Experiment gives HgTe (F-43m) a band gap of 0.0 eV (300 K). optB88-vdW gives HgTe in F-43m a computed band-gap energy of 0.00 eV.
HSE06@PBE predicts that the (010) surface of CdBiS2Br in C2/m (6.0 Å film) has a computed band-gap energy of 1.90 eV.
Experimentally, SnO2 (Pbcn) has a band gap of 3.74 eV (film, optical transmission). DFT-PBE predicts that an α-PbO2-type SnO<sub>2</sub>(0 0 1) slab (13.1 Å film) has a computed band-gap energy of 0.54 eV.
As measured, MgF2 (P42/mnm) has a band gap of 12.4 eV (reflectance). PBE0@PBE gives MgF2 in Pa-3 a computed band-gap energy of 9.75 eV.